ordered W₀.₅Mo₀.₅S₂ in P6̄m2 by HSE06+D3(BJ) => E_f -1.05 eV/atom
hcp platinum in P6₃/mmc by BEEF-vdW => mean Fermi velocity ⟨vF⟩ 3.299 10⁵ m/s
LiCuAl₂Te₄ in I4̄ by DFT-r2SCAN => mh* (harmonic average over directions) 0.449 m0
ordered Ba₀.₅Ca₀.₅N₂ in C2 by TASK => electronic DOS in a window of about ±0.4 eV centered on the Fermi energy 0.470 states/eV per atom
tribarium tungstate in C2/m by DFT-r2SCAN => conduction-band effective mass 0.76 m0
beta-TiCu₃, uniaxially strained by -3% along [010], zero transverse strain by WC => electronic DOS in a window of about ±0.2 eV centered on the Fermi energy 0.660 states/eV per atom
BaRu2GeP in I4mm by DFT-r2SCAN => resistivity ρ at 300 K 23.0 micro-ohm cm
mercury(II) bromide in P3m1 by DFT-HSE06 => calculated minimum vertical band gap 2.424 eV [experiment: HgBr2 (Cmc21): band gap = 3.3 eV]
Ag₂Al in Cm by PET-OMat-S (machine-learned potential) => E_f -0.08 eV/atom
BaCdB₂O₅ in C2 by DFT-r2SCAN => mean atomic volume 13.8 Å³ per atom
NaFeO₃ in R3̄c, at the lattice parameters of NaRuO₃ by PBEsol+SOC => max. atomic spin moment ms 2.242 Bohr magnetons, magnitude of the largest atomic orbital magnetic moment 0.000 Bohr magnetons
AgCu₅ in Pmmm by MACE-MPA-0 (machine-learned potential) (remark: without LO-TO splitting) => highest phonon wavenumber at q = 0 (without LO–TO splitting) 223 cm^-1
ordered ZnS₀.₅Se₀.₂₅Te₀.₂₅ in Pm, +0.8% uniaxial deformation along [100] by DFT-r2SCAN => strain-induced change in total energy 0.505 meV/atom, uniaxial stress (tension positive) 0.900 GPa
Hf₃RuCd₂ in P4/mmm by DFT-PBEsol => lowest q = 0 optical phonon frequency ν_opt (minus sign if imaginary) 58.26 cm^-1
ordered In₀.₅Al₀.₂₅Ga₀.₂₅Se in I4̄2m by DFT (LDA) => electronic DOS in a window of about ±0.2 eV centered on the Fermi energy 0.115 states/eV per atom
HfAg₂ in P6/mmm by DFT-PBEsol (remark: without LO-TO splitting) => highest phonon wavenumber at q = 0 (without LO–TO splitting) 190 cm^-1
ZrMo₂N in P4/nmm by DFT-HSE06 => lowest q = 0 optical phonon frequency ν_opt (minus sign if imaginary) 97.37 cm^-1
TiRhAl6 in P4/mmm by rMS-RPBEl => electronic DOS in a window of about ±0.2 eV centered on the Fermi energy 0.281 states/eV per atom
R-niobium(V) oxide, uniaxially strained by -3% along [001], zero transverse strain by DFT-r2SCAN => mean clamped-ion dielectric constant 5.061, orientationally averaged refractive index in the long-wavelength limit 2.250 [experiment: unstrained Nb2O5 (B, C2/c): refractive index = 2.64 (at 632.8 nm)]
AuCuBr₆ in R3̄ by SG4 => E_f -0.15 eV/atom
Si2MoVN4 in P3m1 by DFT-HSE06 => electronic DOS in a window of about ±0.2 eV centered on the Fermi energy 0.197 states/eV per atom
CaZrGeO₅ in C2/c, -0.8% biaxial strain parallel to (001) by DFT-r2SCAN => mean atomic volume 13.3 Å³ per atom
HgIn4P4Se in R3m by vdW-DF-C09 (remark: doubtful: it includes the strain energy of another functional's geometry) => E_f -0.19 eV/atom
NiCu₂Sn₂ in P6̄m2, at the lattice parameters of PdCu₂Sn₂ by DFT-PBEsol => calculated band gap Eg 0.00 eV